First-principles data

At the rigid-ion Morse (force field) level, Ba3Ti2SnO9 in P-3m1 (remark: without LO-TO splitting) shows a top optical phonon of 757 cm-1. According to r²SCAN, MgCd3Te4 in Amm2 (remark: without LO-TO splitting) has a top optical phonon of 249 cm-1. Experiment gives unstrained SnO2 (rutile, P42/mnm) a highest zone-centre phonon of 776 cm⁻¹ (B2g Raman). According to HSE, SnO2 in Pbca (+1% (001) biaxial strain) (remark: without LO-TO splitting) has a top optical phonon of 734 cm-1. According to r²SCAN, BaCrF6 in R-3m (+1% (0001) biaxial strain) (remark: without LO-TO splitting) has a top optical phonon of 612 cm-1. At the PET-MAD-S 1.6+D3(BJ) (machine-learned potential) level, PS in C2/c (at 1 GPa) (remark: doubtful: it relaxed to a cell whose proportions differ from the given one's by over 8%; without LO-TO splitting) shows a top optical phonon of 460 cm-1. At the r²SCAN level, In2Ga3P5 in R3m (remark: without LO-TO splitting) shows a top optical phonon of 380 cm-1. At the HSE level, Na2BaSnCl6 in R3 (remark: without LO-TO splitting) shows a top optical phonon of 213 cm-1. According to SevenNet-l3i5 (machine-learned potential), Pt2Pd3 in I4/mmm (+1% (110) biaxial strain) (remark: without LO-TO splitting) has a top optical phonon of 167 cm-1. When unstrained GaS (β, P63/mmc) is measured, the highest zone-centre phonon is 360.7 cm⁻¹ (298 K, A1g mode, Raman). According to DFT-LDA, β-GaS in P63/mmc (+3% uniaxial strain along [11-20]) (remark: without LO-TO splitting) has a top optical phonon of 368 cm-1. At the PET-OMat-S+D3(BJ) (machine-learned potential) level, Mg3ZnTe4 in P-43m (remark: without LO-TO splitting) shows a top optical phonon of 279 cm-1. At the HSEsol level, Ti3Zn2In in P4/mmm (remark: without LO-TO splitting) shows a top optical phonon of 243 cm-1. According to SevenNet-0 (machine-learned potential), In3N2P in P3m1 (+3% [11-20] uniaxial strain, lateral dimensions fixed) (remark: without LO-TO splitting) has a top optical phonon of 467 cm-1. Measurements on unstrained CeO2 (fluorite, Fm-3m) find a highest zone-centre phonon of 465 cm⁻¹. According to r²SCAN, ceria (CeO2) in Fm-3m (-4.5% biaxial strain in the (110) plane) (remark: without LO-TO splitting) has a top optical phonon of 519 cm-1. At the r²SCAN level, MgZn3Te4 in P-43m (remark: without LO-TO splitting) shows a top optical phonon of 267 cm-1. According to GGA-PBEsol, TlMgGaI2Br4 in C2 (remark: without LO-TO splitting) has a top optical phonon of 245 cm-1. At the r²SCAN level, Cu2In2S3Te in C2 (shear strain of +3.6% between the [100] and [010] directions) (remark: without LO-TO splitting) shows a top optical phonon of 305 cm-1. At the PBEsol+D3(BJ) level, InAl3As4 in Pmm2 (remark: without LO-TO splitting) shows a top optical phonon of 385 cm-1. According to r2SCAN+D3(BJ), TeBr3 in Cm (remark: without LO-TO splitting) has a top optical phonon of 227 cm-1. In experiments on LaTaO4 (P21/c), the highest zone-centre phonon is 832 cm⁻¹ (polycrystal, 97.5% dense, infrared reflectivity fit). At the r²SCAN level, orthorhombic LaTaO4 (remark: without LO-TO splitting) shows a top optical phonon of 828 cm-1. According to SevenNet-l3i5 (machine-learned potential), TiNiSb in P4/nmm (remark: without LO-TO splitting) has a top optical phonon of 242 cm-1. According to PET-MAD-S 1.6 (machine-learned potential), PbSe2 in I4/mcm (-0.75% (001) biaxial strain) (remark: without LO-TO splitting) has a top optical phonon of 251 cm-1. According to SevenNet-l3i5 (machine-learned potential), CuNO3 in R-3c (remark: without LO-TO splitting) has a top optical phonon of 1161 cm-1. At the GGA-PBEsol level, RbZnP in P6_3/mmc (remark: without LO-TO splitting) shows a top optical phonon of 319 cm-1. At the r²SCAN level, Rb2PdH6 in Fm-3m (remark: without LO-TO splitting) shows a top optical phonon of 1967 cm-1. According to GGA-PBEsol, Li2TlSbBr6 in R-3 (remark: without LO-TO splitting) has a top optical phonon of 259 cm-1. According to GGA-PBEsol, Cr2AlB in P63/mmc (+1.6% uniaxial strain along [11-20]) (remark: without LO-TO splitting) has a top optical phonon of 732 cm-1. At the EAM (force field) level, FePt2Ni in P4/mmm (-1.5% [001] uniaxial strain) (remark: without LO-TO splitting) shows a top optical phonon of 242 cm-1. According to HSE, WP in I4_1md (remark: without LO-TO splitting) has a top optical phonon of 465 cm-1. According to GGA-PBEsol, Mg2Cd2STe3 in Pmm2 (remark: without LO-TO splitting) has a top optical phonon of 329 cm-1. According to GGA-PBEsol, InGaPSb in Pmm2 (remark: without LO-TO splitting) has a top optical phonon of 307 cm-1. At the HSE level, Al2In2PAsSb2 in Fmm2 (remark: without LO-TO splitting) shows a top optical phonon of 366 cm-1. At the MACE-MPA-0 (machine-learned potential) level, La3In2Ga in P-3m1 (remark: without LO-TO splitting) shows a top optical phonon of 126 cm-1.